- hexagonal Cr₄₇FeC₄₈ in P6̄2m, No. 189: r2SCAN E_form 0.09 eV atom⁻¹
- monoclinic Mg₈Sn₈Sb₁₅O in C2, No. 5: HSEsol volume per atom 32.0 Å^3/atom
- Y17FeZr6O36 in P1: HSE06 calculated energy gap 1.42 eV
- monoclinic Sr₂B₂O₅ in P2₁/c, No. 14, (001) face: r2SCAN E_vac − E_VBM 5.36 eV
- orthorhombic HoBiS₃ in Pnma, No. 62: r2SCAN+rVV10 (remark: 4f levels left out) calculated energy gap 2.00 eV
- Ag16Zn8SbSi7O32 in P1: r2SCANh E_form -1.54 eV atom⁻¹
- Bi4CdSe7 in P-3m1: HSE06 calculated minimum vertical gap between the valence and conduction bands 0.86 eV
- tetragonal Ag₂GaBSe₄ in I4̄, No. 82: HSE06 calculated energy gap 1.99 eV
- V6O13 in C2/m: HSE06 (remark: the magnetic order is undecided) net spin moment 0.21 μB/atom
- monoclinic Y₂Mo₄O₁₅ in P2₁/c, No. 14: HSE06 calculated energy gap 4.80 eV; vs experiment: band gap 3.5 eV (monoclinic, powder, UV-vis diffuse reflectance)
- tetragonal Mg₂HgZnSe₄ in I4̄2m, No. 121: HSE06 calculated minimum vertical gap between the valence and conduction bands 2.14 eV
- orthorhombic ordered TiGe₁.₅Si₀.₅ in C222₁, No. 20, (111) face: r2SCAN surface energy γ 1.45 J/m2